Computed values

Pb8Se7Te (C2/m), +2% biaxial strain in the (100) plane; r2SCAN; calculated Eg 0.49 eV
hafnium germanate (P-4m2), constrained to the HfTiO4 lattice; r2SCAN; mean distance to the closest neighbouring atom 1.954 angstrom; average nearest-neighbor distance at the 4-coordinate Ge site 1.932 angstrom
cristobalite-type boron orthophosphate (I-4); PBEsol; lowest optical phonon frequency at Γ (imaginary shown as negative) 222.9 cm⁻¹
Au3AgSn4 (Pmma); PBEsol; cell volume per atom 22.5 Å3/atom
Fe2Pt3Pd3 (P4mm), -1.5% isotropic strain within the (001) plane; PBE; a-axis length 3.839 angstrom; cell length c 7.943 angstrom; volumetric mass density 14.42 g/cc; mean distance to the closest neighbouring atom 2.714 angstrom; minimum first-shell distance around Pd 2.714 angstrom; d_max from Pd to its first coordination shell 2.767 angstrom
WMoSi2C4 (P3m1), +0.5% isotropic strain within the (0001) plane; PBEsol; strain component in the direction normal to (0001) -0.306 %
PbIn2O4 (Ama2); HSE06@PBE; calculated Eg 3.55 eV
Ga2NP (P3m1), -4.5% biaxial strain in the (0001) plane; PET-OMat-S (machine-learned potential); total energy per atom referenced to zero strain 43.51 meV/atom; avg. in-plane stress (+ = tension) -10.01 GPa
Cs2InBiBrCl5 (I4mm), -1.5% [001] uniaxial strain; PBE0@PBE; calculated Eg 2.43 eV
tantalum diarsenide (I4/mmm); PBEsol; DOS near EF (about ±0.2 eV) 0.439 states/eV per atom; average electron speed at the Fermi level 9.030 10⁵ m/s; Hill shear modulus 92.00 GPa; E_VRH 231.6 GPa; C11 268.1 GPa; C12 123.7 GPa
WMoN2 (Pnnm), +1.6% biaxial strain in (001), no Poisson relaxation; PBE (remark: doubtful); total energy per atom referenced to zero strain 13.68 meV/atom
Ge5HfN8 (R-3m); PBE; hole effective mass mh* harmonically averaged over directions 0.394 m_e
VW2Si6 (C2/m); r2SCAN; DOS near EF (about ±0.2 eV) 0.291 states/eV per atom
ZnCdGaSc3O8 (R3m), constrained to the ZnCdGaAl3O8 lattice; AM05; calculated minimum direct band gap 3.598 eV
cubic SrRuO3 (Pm-3m), at 10 GPa; PBEsol; a-axis length 3.850 angstrom; volumetric mass density 6.888 g/cc; mean distance to the closest neighbouring atom 2.084 angstrom; minimum first-shell distance around O 1.925 angstrom; d_max from O to its first coordination shell 1.925 angstrom; ΔV/V -4.584 %; vs measured: SrRuO3 (orthorhombic, Pnma) at ambient pressure: density = 6.484 g/cm³
half-Heusler ZrCoAs; SevenNet-0 (machine-learned potential); formation enthalpy -0.78 eV/atom
LuPb2 (I4/mmm); PBE; ρλ along the c-axis 10.70 10⁻¹⁶ Ω m²
CaCuFeF7 (C2/c); r2SCAN; magnetization M 0.00 μB per atom
Zn2Bi (I41/amd); revPBE; DOS near EF (about ±0.2 eV) 0.434 states/eV per atom
open-framework elemental silicon (Si24) (Cmcm), -1.2% [010] uniaxial strain; Tersoff (force field); cell volume per atom 21.9 Å3/atom; vs measured: unstrained Si (Fd-3m): volume = 20.02 Å³/atom (diffraction)
GeSi5 (P-6m2); PBEsol; calculated minimum direct band gap 0.755 eV
PrRu3B2 (P6/mmm), -2% isotropic strain within the (0001) plane; PBEsol; magnetization M 0.02 μB per atom
BaCaHf2O6 (P4/mmm), at 3 GPa; r2SCAN; cell volume per atom 13.9 Å3/atom
Mo2Cr2CN3 (P-6m2), P-6m2 order with 20% unlike pairs; PBEsol; cell volume per atom 9.0 Å3/atom
YLuTa2O8 (C2), +1% [010] uniaxial strain; r2SCAN; d_max from Ta to its first coordination shell 1.948 angstrom; average transverse strain -0.206 %
AlGe2TaO6 (P4/mmm); HSE06@PBE; calculated Eg 2.40 eV
bismuth cobaltate (Pnma); PBE+U; a-axis length 5.691 angstrom; unit-cell parameter b 7.921 angstrom; cell length c 5.354 angstrom
Ba2CuCl4I2 (I4/mmm); MACE-MPA-0 (machine-learned potential); cell volume per atom 35.7 Å3/atom
NbZrTi2O8 (I-4m2); PBE; formation enthalpy -2.84 eV/atom
TiSi3O8 (Immm); PBE; a-axis length 5.546 angstrom; unit-cell parameter b 6.086 angstrom; cell length c 6.200 angstrom; volumetric mass density 4.128 g/cc; mean distance to the closest neighbouring atom 1.797 angstrom
Ca3CTe (Pm-3m), -1.5% uniaxial strain along [001]; PBEsol (remark: without LO-TO splitting); maximum zone-center phonon frequency (no LO-TO splitting) 391 cm⁻¹
Ni7Ru (Im-3m); SevenNet-l3i5 (machine-learned potential); lowest optical phonon frequency at Γ (imaginary shown as negative) -91.01 cm⁻¹